Calculated properties

DFT-r2SCAN run on orthorhombic yttrium copper silicide (YCuSi) [Cmcm] finished: average volume per atom = 19 Å³/atom [expt.: YCuSi (P63/mmc): volume = 18.49 Å³/atom (diffraction)]
DFT-PBEsol run on orthorhombic InAl3P2As2 [Pmm2] finished: average volume per atom = 23 Å³/atom
HSE12s run on orthorhombic cesium rubidium chloride (CsRb4Cl5) [Immm] finished: average volume per atom = 38 Å³/atom
PET-OMAD-S (machine-learned potential) run on rhombohedral lanthanum molybdenum oxide (La6MoO12) [R-3] finished: average volume per atom = 16 Å³/atom
DFT-PBEsol run on cubic magnesium indium gallium sulfide (MgInGa4S8) [F-43m] finished: average volume per atom = 20 Å³/atom
PET-MAD-S 1.6 (machine-learned potential) run on orthorhombic francium calcium telluride (Fr2CaTe2) [Ibam] finished: average volume per atom = 51 Å³/atom
DFT-PBEsol run on cubic calcium magnesium silicide (Ca5Mg3Si4) [P-43m] finished: average volume per atom = 26 Å³/atom
optPBE-vdW run on Ti3Ir2NiSi3 [P-62m] finished: average volume per atom = 14 Å³/atom